{"formula": "LiO2 (lithium superoxide)", "sg": "Pa-3", "xc": "WC", "volume per atom [Å³/atom]": 9.2, "expt.": "LiO2 (Fm-3m): volume = 8.59 Å³/atom (diffraction)"}
{"formula": "FeCo2PtN", "sg": "P4/mmm", "case": "under biaxial strain of -1% in the (001) plane", "xc": "r2SCAN-L", "net spin moment [μB/atom]": 1.23}
{"formula": "Na2CdBr4", "sg": "Cmmm", "xc": "PBEsol", "shear sound speed (polycrystalline) [km s⁻¹]": 1.520, "elastic-constant Debye temperature TD [K]": 163.7}
{"formula": "ScBi3Sb2Te9", "sg": "P3m1", "case": "under uniaxial strain of +0.5% in the [11-20] direction", "xc": "HSE06+D3", "volume per atom [Å³/atom]": 33.1}
{"formula": "Co3AsO8", "sg": "R-3m", "case": "at 5 GPa", "xc": "PBEsol", "remark": "doubtful: a reported test of magnetic order or of stability may not show what is said of it", "net spin moment [μB/atom]": 0.17}
{"formula": "Mg2CdHgSe4", "sg": "I-42m", "xc": "r²SCAN", "formation energy [eV atom⁻¹]": -0.98}
{"formula": "LuGeTeO6", "sg": "P312", "case": "on the lattice of LaGeTeO6", "xc": "WC", "remark": "doubtful: the average over energy may be far from the value at the Fermi level itself, and can even change the other way", "density of states within about 0.2 eV of the Fermi energy [states/eV per atom]": 0.508}
{"formula": "MgZr8", "sg": "P6/mmm", "xc": "PBEsol", "incompressibility [GPa]": 93}